DFT results

## Sn<sub>2</sub>PtPdS<sub>8</sub> (P-1, #2)
PBEsol results
harmonic mean of the directional hole effective masses: 0.616 mₑ

## Sr2AuO2I (R-3m)
r²SCAN+D3(BJ) results
conduction-band effective mass: 0.60 mₑ

## Al<sub>2</sub>STe<sub>2</sub> (Imm2, #44)
LDA results
remark: doubtful
conduction-band effective mass: 0.34 mₑ

## Cu<sub>3</sub>Au<sub>2</sub> (I4/mmm, #139), at 12 gigapascals
PBEsol results
remark: without LO-TO splitting
ω<sub>max</sub>(Γ): 244 cm-1

## Ta<sub>2</sub>CaSrBa<sub>2</sub>O<sub>9</sub> (P-3m1, #164)
PBEsol results
remark: doubtful: the cell and its end members may not have kept one structure
enthalpy of mixing ΔH<sub>mix</sub> from the P-3m1 end members Ba<sub>3</sub>CaTa<sub>2</sub>O<sub>9</sub> and Sr<sub>3</sub>CaTa<sub>2</sub>O<sub>9</sub>: -3.924 meV/atom

## Sr2SnO4 (Cmce), -2% biaxial strain in the (100) plane
MACE-MPA-0+D3(BJ) (machine-learned potential) results
elastic strain energy: 9.156 meV/atom
mean in-plane stress σ<sub>∥</sub> (positive = tensile): -5.009 GPa

## Zn5SSe4 (R3m), +1.2% biaxial strain in the (11-20) plane
PBEsol results
remark: doubtful
ε<sub>∞</sub> (isotropic average): 7.205
n<sub>avg</sub> (long-wavelength limit, mean over directions): 2.684

## ThCr2Si2-type Co<sub>2</sub>LaP<sub>2</sub> (I4/mmm, #139), at 6 gigapascals
r²SCAN+SOC results
density of states N(E) averaged over approximately E<sub>F</sub> ± 0.2 eV: 0.558 states/eV per atom
maximum spin magnetic moment on a single atom: 0.665 Bohr magnetons
largest magnitude of the atomic orbital moment μ<sub>L</sub>: 0.014 Bohr magnetons
experiment: Co2LaP2 (I4/mmm) at ambient pressure: ordered moment = 0.46 μB (single crystal, for Co, 2 K, spontaneous magnetisation per Co)

## SnTiSe<sub>4</sub> (C2/m, #12), biaxial ε<sub>∥</sub> = -1.2%, (100) plane
rVV10 results
remark: without LO-TO splitting
ω<sub>max</sub>(Γ): 248 cm-1

## WMo3Se8 (P-6m2), -0.75% uniaxial strain along [11-20]
r²SCAN+D3(BJ) results
remark: without LO-TO splitting
ω<sub>max</sub>(Γ): 357 cm-1

## AlGa<sub>2</sub>AuAs<sub>4</sub> (I-42m, #121)
HSE06 results
cell volume per atom: 23 Å³ per atom

## MoY<sub>3</sub>O<sub>6</sub> (R-3, #148)
PBEsol+DMFT results
largest persistent d-electron local moment in the paramagnet: 2.757 Bohr magnetons
largest instantaneous d-shell magnetic moment: 2.926 Bohr magnetons

## Hf4SeS (P-6m2)
revTPSS results
density of states N(E) averaged over approximately E<sub>F</sub> ± 0.2 eV: 0.436 states/eV per atom

## Hf<sub>4</sub>O (Pm-3m, #221)
r2SCAN results
minimum optical phonon frequency ω<sub>min</sub> at the Γ point (imaginary modes negative): 114.0 cm-1

## tetragonal PbTiO3 (P4mm), -0.75% uniaxial strain along [110]
SevenNet-l3i5+D3(BJ) (machine-learned potential) results
elastic strain energy: 0.298 meV/atom
applied uniaxial stress (σ > 0 for tension): -0.903 GPa

## As<sub>2</sub>S<sub>2</sub>Se (R-3m, #166)
HSE06+D3 results
calculated energy band gap: 1.3 eV
experiment: As2S2Se (amorphous): optical gap = 1.79 eV (298 K, photon energy where absorption coefficient is about 8 cm-1, optical transmission)

## HfMg<sub>2</sub>O<sub>4</sub> (C2/m, #12)
r²SCANh results
calculated smallest valence-to-conduction band gap at the same k-point: 5.331 eV

## silver hexafluorotitanate (P-31m, #162)
r2SCAN results
E<sub>f</sub>: -2.6 eV per atom

## GaIn<sub>2</sub>P<sub>3</sub> (P3m1, #156), biaxial ε<sub>∥</sub> = -1.5%, (0001) plane
PET-OMat-S (machine-learned potential) results
cell volume per atom: 24 Å³ per atom

## Sc2InN3 (P-3m1), at 2 GPa
HSE06 results
calculated smallest valence-to-conduction band gap at the same k-point: 3.312 eV

## ZnHg<sub>6</sub>S<sub>2</sub>Se<sub>5</sub> (R3m, #160), +2.25% [0001]/[1-100] shear strain
r2SCAN results
calculated energy band gap: 0.0 eV

## VLi<sub>3</sub>Se<sub>2</sub>Te<sub>2</sub> (Cmm2, #35)
PBEsol results
transverse acoustic velocity v<sub>T</sub> in polycrystalline form: 0.974 km/s
Debye temperature from elastic wave velocities: 104.1 K

## Al<sub>3</sub>BP<sub>3</sub>Sb (P3m1, #156)
r2SCAN results
minimum optical phonon frequency ω<sub>min</sub> at the Γ point (imaginary modes negative): 51.91 cm-1

## HgNa<sub>4</sub>P<sub>2</sub> (R-3m, #166)
PET-OMAD-S (machine-learned potential) results
directionally averaged lattice thermal conductivity κ<sub>L</sub> at 300 K: 1.619 W/m·K
lattice thermal conductivity perpendicular to the c axis at 300 K: 1.724 W/m·K
κ<sub>L</sub> along the c axis at 300 K: 1.409 W/m·K
directionally averaged lattice thermal conductivity at 300 K without isotope scattering: 1.621 W/m·K

## BaSbAs (Amm2, #38)
r2SCAN results
lattice parameter a: 4.501 Å
b-axis length: 19.72 Å
length of lattice vector c: 4.429 Å
theoretical density: 5.644 g/cm^3
mean distance to the closest neighbouring atom: 2.972 Å
minimum distance from Sb to its nearest neighbors: 2.929 Å

## Pt<sub>3</sub>SeS<sub>5</sub> (P3m1, #156)
r²SCAN+D3(BJ) results
lattice parameter a: 3.578 Å
length of lattice vector c: 15.39 Å
theoretical density: 8.025 g/cm^3
mean distance to the closest neighbouring atom: 2.404 Å

## TaLiNa<sub>2</sub>O<sub>4</sub> (Cm, #8)
HSE06+BSE results
ground-state direct-exciton binding energy: 1.427 eV
BSE refractive index at 589 nm: 1.961

## GeMoTe<sub>3</sub> (R-3, #148)
r²SCAN+rVV10 results
minimum optical phonon frequency ω<sub>min</sub> at the Γ point (imaginary modes negative): 66.86 cm-1

## disodium disulfide (P-1, #2)
HSE06 results
calculated energy band gap: 2.8 eV

## NbWS<sub>2</sub>Se<sub>2</sub> (P-6m2, #187)
LDA results
E<sub>f</sub>: -0.9 eV per atom

## orthorhombic MoW2RuCN (#44)
optB88-vdW results
remark: doubtful: it includes the strain energy of another functional's geometry
enthalpy of mixing ΔH<sub>mix</sub> from the Imm2 end members Mo<sub>3</sub>RuCN and W<sub>3</sub>RuCN: 3.481 meV/atom

## Ti8Mo2NiPt (I4/mmm)
PET-OMAD-S (machine-learned potential) results
cell volume per atom: 15 Å³ per atom